| crystal | symmetry | system | theory | remark | result | expt. |
|---|---|---|---|---|---|---|
| Sc₂TeS₂ | Immm, no. 71 | - | r2SCAN+rVV10 | - | density 3.77 g/cm³; energy above competing phases 25 meV/atom; cohesive energy 5.35 eV/atom | - |
| Zn₃BeTe₄ | I4̄2m, no. 121 | - | DFT (r2SCAN) | - | electronic permittivity by r2SCAN 7.60 | - |
| NaGdO2 | I41/amd | - | an estimate of Ce³⁺'s light (r2SCAN+U ΔSCF and a learned potential's force constants) | - | estimated Stokes shift of Ce³⁺ 0.39 eV; estimated width of each of Ce³⁺'s two emission bands at 300 K 265 meV | - |
| (415̄0) Y₃Pd₄ surface | R3̄, no. 148 | - | DFT (r2SCAN) | - | work function 3.4 eV | - |
| LaSnBi | P4/nmm, no. 129 | - | DFT (r2SCAN) | - | density 8.09 g/cm³; energy above competing phases 159 meV/atom; cohesive energy 3.87 eV/atom; states at Fermi level 0.58 per eV per atom | - |
| chalcopyrite zinc silicon arsenide | - | - | r2SCAN+rVV10 | - | volume 21 Å³ per atom | - |
| Ti₄RuHg | P4/mmm, no. 123 | - | DFT-PBEsol | - | shear modulus 67 GPa; Young's modulus 173 GPa | - |
| BaYCuSe₃ | Cmcm, no. 63 | - | DFT (r2SCAN) | - | net moment 0.0 μB per atom | - |
| CeCu2Ge2 | I4/mmm | - | DFT (r2SCAN) | the magnetic order is undecided | largest atomic moment 0.89 μB; magnetisation 0.00 T; size of the spin polarisation at Fermi level 0.00 % | ordered moment = 0.74 μB (ThCr2Si2 type, for Ce) |
| Hf5Rh3 | P63/mcm | (0001) surface | the study of adsorption in HSE06+D4 (starting from r2SCAN's structures) | - | adsorption energy of H by HSE06+D4 -1.361 eV | - |
| (101̄2) Zr₅Sn₃O surface | P6₃/mcm, no. 193 | - | r2SCAN+rVV10 | - | surface energy 1.7 J/m² | - |
| La₄NiMnTi₂O₁₂ | P1̄, no. 2 | - | r2SCAN+U | - | volume 12 Å³ per atom | - |
| FeSi-type ruthenium monosilicide | - | - | hybrid DFT (HSE06) | - | theoretical least direct gap 0.87 eV; theoretical band gap with spin-orbit coupling 0.66 eV | band gap = 0.31 eV (activated resistivity), band gap = 0.26 eV (electrical transport) |
| La₇Ti₈MoSb₈O₄₈ | P312, no. 149 | - | r2SCANh | - | density 5.61 g/cm³; energy above competing phases 43 meV/atom | - |
| barium cobalt orthosilicate | P6₃, no. 173 | - | r2SCAN+U | - | density 4.58 g/cm³; energy above competing phases 17 meV/atom | - |
| Nb₃AlC | Cmcm, no. 63 | dilute Pt solute | DFT (r2SCAN) | - | heat of solution of Pt -0.85 eV; heat of solution of Pt at saturation 1.34 eV; change of volume by one atom of Pt 0.9 Å³ | - |